Simulation summary

formula & space group & system & theory & result & expt. \\
\hline
YNi₂B₂C & I4/mmm, #139 & - & GGA-PBEsol & density of states within about 0.2 eV of the Fermi energy 0.495 states/eV per atom & - \\
TaW₃Si₈ & C2/m, #12 & - & GGA-PBE & cell length a 8.590 angstrom; lattice parameter b 3.243 angstrom; c 12.59 angstrom; crystallographic density Dx 9.482 g cm⁻³; avg. NN distance rNN 2.636 angstrom; conventional unit-cell parameter β 107.0 deg & - \\
Zr₂S₃Te & R3̄m, #166 & - & GGA-PBE & calculated band-gap energy 0.00 eV & - \\
FeNiB₈ & C2/m, #12 & - & revPBE & net spin moment 0.08 Bohr magnetons per atom & - \\
α-NaH₂N & - & uniaxially strained by +4.5% along [001], zero transverse strain & PBEsol+D3(BJ) & average electron effective mass 0.40 m₀ & - \\
LuRhCo & Imma & - & GGA-PBEsol & heat of formation -0.52 eV atom⁻¹ & - \\
Hf₂CN & R3̄m, #166 & - & LAK & density of states within about 0.2 eV of the Fermi energy 0.211 states/eV per atom; mean Fermi speed 9.514 10⁵ m/s & - \\
ScAlO3 & R32 & +1.5% biaxial strain in the (11-20) plane, other dimensions held & GGA-PBEsol & average electron effective mass 1.72 m₀ & - \\
ReSTe & F4̄3m, #216 & - & HSE06 hybrid DFT & calculated band-gap energy 0.57 eV & - \\
InGa₂AlP₄ & R3m, #160 & - & GGA-PBEsol & cell volume per atom 21.5 A^3/atom & - \\
3C-SiC & - & - & revPBE & cell volume per atom 10.6 A^3/atom & volume 10.35 Å³/atom (diffraction) \\
TiWO₅ & Pmn2₁, #31 & +2.25% [010]/[001] shear strain & GGA-PBE & E(ε) − E(0) 1.156 meV per atom; shearing stress (τ) 1.210 GPa & - \\